Computed values

Task: estimate the r2SCAN meta-GGA result for Si5O4N4(110) surface in Pca2_1.
Answer: surface energy 2.2 J/m²

As measured, Co3O4 (Fd-3m) has a shear modulus of 83.7 GPa (polycrystal, 295 K, resonant ultrasound spectroscopy) and a Young's modulus of 219 GPa (polycrystal, 295 K, resonant ultrasound spectroscopy).
Task: estimate the r2SCAN+U+rVV10 result for cobaltosic oxide (Co3O4) in C2/m.
Answer: shear modulus 47 GPa and Young's modulus 130 GPa

Q: What does r2SCAN meta-GGA give for GaCuGe2N4 in I-4?
A: The volume is 11 Å³ per atom.

Q: What does HSE06 hybrid DFT give for ScNaS2 in R-3m?
A: The volume is 20 Å³ per atom.

Q: What does DFT (PBEsol) give for Zr4HfN in C2/c?
A: The calculated band gap is 0.0 eV.

Task: estimate the r2SCAN+rVV10 result for ditin trioxide (Sn2O3) in Iba2.
Answer: bulk modulus 41 GPa

Q: What does PET-OMATPES, in a cluster expansion on structures that the potential relaxed and DFT didn't give for Mo4V2N7 in P6_3mc (pair: Mo V)?
A: The ordering energy by a learned potential's cluster expansion is 12 meV per atom.

Task: estimate the the study of doping limits (r2SCAN, against HSE06's band edges) result for kesterite Cu2ZnSnSe4 in I-4.
Answer: n-type doping limit below the conduction-band bottom 0.17 eV and p-type doping limit above the valence-band top 0.12 eV

Q: What does r2SCAN meta-GGA give for AlNi2Ge in P2_1?
A: The density is 7.39 g/cm³, the energy above competing phases is 65 meV/atom, the cohesive energy is 4.60 eV/atom and the states at Fermi level is 0.37 per eV per atom.

Q: What does HSE06 hybrid DFT give for Mo3OS5 in Cmc2_1?
A: The calculated least direct gap is 1.49 eV and the calculated band gap with spin-orbit coupling is 1.47 eV.

Q: What does r2SCAN meta-GGA give for NbCd2SbO7 in Ima2?
A: The formation energy is -2.0 eV per atom.

Q: What does r2SCAN meta-GGA give for KMgZrF7 in P21/c?
A: The magnetic moment is 0.0 μB per atom.